Calculated properties

Stillinger-Weber (force field) run on ZnHg₃S₄ (No. 160) (remark: without LO-TO splitting) finished: highest phonon wavenumber at q = 0 (without LO–TO splitting) = 443 cm^-1
DFT (PBEsol) run on NaO (P42/mnm) finished: median energy of optical transitions = 8.260 eV
HSE06 hybrid DFT run on Mg4ScAg3 (Im-3m) (remark: doubtful: it includes the strain energy of another functional's geometry) finished: ΔE_mix vs. Pm3̄m MgSc and Pm3̄m MgAg = 110.2 meV atom⁻¹
PET-MAD-S 1.6 (machine-learned potential) run on β-lutetium pyrosilicate, +3% biaxial strain in the (100) plane finished: mean atomic volume = 12.9 Å3/atom [experiment: unstrained Lu2Si2O7 (C2/m): volume 12.51 Å³/atom (293 K, diffraction)]
DFT (PBEsol) run on AlInZn₃Se₆ (No. 146) finished: E_f = -0.66 eV/atom
r2SCAN+D3(BJ) run on Na2TeI6 (P-31m) finished: softest optical mode frequency at q = 0 (negative if unstable) = 22.44 cm^-1
r2SCAN meta-GGA run on TiGeO4 (I-4m2), -1.2% biaxial strain in the (110) plane finished: strain energy Es = 2.753 meV atom⁻¹, mean in-plane normal stress in the tension-positive convention = -3.367 GPa
DFT (PBEsol) run on Sn₃HfO₈ (No. 47) finished: E_f = -2.18 eV/atom